| Crystal | Symmetry | System | Functional | Volume [Å³/atom] | experiment |
|---|---|---|---|---|---|
| L12 CrPd3 | Pm-3m | -1% uniaxial strain parallel to [001] | PBEsol | 14.2 | - |
| Sc2InAl2N5 | R-3m | external pressure of 8 GPa | PBEsol | 10.0 | - |
| GaS | Pnnm | +1% uniaxial strain along [100] | PBEsol | 22.1 | unstrained GaS (P63/mmc): volume 21.57 Å³/atom (diffraction) |
| AuBiW2O8 | P-1 | - | r2SCAN | 13.9 | - |
| YLaSi2 | Amm2 | - | BLYP | 25.0 | - |
| BaMgCu2P2 | P-3m1 | ε_biax = +1% in the (11-20) plane | HSE06 | 19.1 | - |
| CoNiAs | P-62m | - | HSE06 | 11.6 | - |
| YScO3 | Pnma | - | PBEsol | 12.1 | - |
| YAgS2 | P-421m | - | r²SCAN+rVV10 | 21.6 | - |
| ZnIn3AsS4 | P1 | - | r2SCAN | 25.7 | - |
| Co2SnSi2 | P-3m1 | - | PET-OMAD-S (machine-learned potential) | 13.7 | - |
| MgGa | P-6m2 | - | MACE-MPA-0 (machine-learned potential) | 20.0 | MgGa (I41/a): volume 19.16 Å³/atom (diffraction) |
| TaTiMo10 | P-1 | - | r2SCAN | 15.8 | - |
| α-Ti | P63/mmc | +1.2% biaxial strain in the (10-10) plane | TM | 17.4 | unstrained Ti (P63/mmc): volume 17.64 Å³/atom (diffraction) |
| CaInAlSe4 | I-4 | - | r2SCAN | 29.4 | - |
| VIrCo | P63/mmc | ε_biax = -0.75% in the (0001) plane | LDA | 11.8 | - |